Crystal & Symmetry & System & Functional & Remark & V/N [Å³ per atom] & measured \\
\hline
InGaSb2 & P-4m2 & - & r2SCAN meta-GGA & - & 25.9 & - \\
Ru7Co & Fm-3m, No. 225 & biaxial ε_∥ = +0.8%, (001) plane & HSE06 hybrid DFT & - & 13.0 & - \\
wurtzite-stannite Cu2MnSiSe4 & - & - & DFT (PBEsol) & - & 21.1 & - \\
KTaO3 & Pm-3m & -1% biaxial strain in the (110) plane & MACE-MPA-0 (machine-learned potential) & - & 12.9 & unstrained KTaO3 (Pm-3m): volume 12.69 Å³/atom (298 K, diffraction) \\
Zr3VMoC5 & Cm & - & r2SCAN meta-GGA & - & 11.6 & - \\
MgPbSnTe3 & P3m1 & -3% uniaxial strain along [0001] & r2SCAN meta-GGA & - & 30.9 & - \\
Ca2Sc2O5 & P4/mmm, No. 123 & - & r2SCAN meta-GGA & - & 13.6 & - \\
C5H4N2Se2 & P21/m & - & rVV10 & - & 12.0 & - \\
HfZr3Co4Pt4In4 & P-43m, No. 215 & moments aligned in the same direction & mBEEF & doubtful & 16.7 & - \\
silicon ditelluride (SiTe2) & Pa-3, No. 205 & - & BEEF-vdW & - & 27.3 & - \\
Ga5B3N7P & P3m1, No. 156 & - & r2SCAN+rVV10 & - & 10.4 & - \\
BiSbTe2Se2 & Cm, No. 8 & P = 1.5 GPa & PET-OMAD-S (machine-learned potential) & - & 27.7 & - \\
InAlTe2 & I-42d, No. 122 & - & DFT-LDA & - & 30.4 & - \\
Ge7C & P-43m, No. 215 & biaxial ε_∥ = -1.6%, (111) plane & DFT (PBEsol) & - & 19.3 & - \\
lutetium trifluoride (LuF3) & P63/mmc, No. 194 & - & DFT (PBEsol) & - & 11.0 & - \\
Mg5Sn3 & P4/mmm, No. 123 & - & DFT (PBEsol) & - & 23.2 & - \\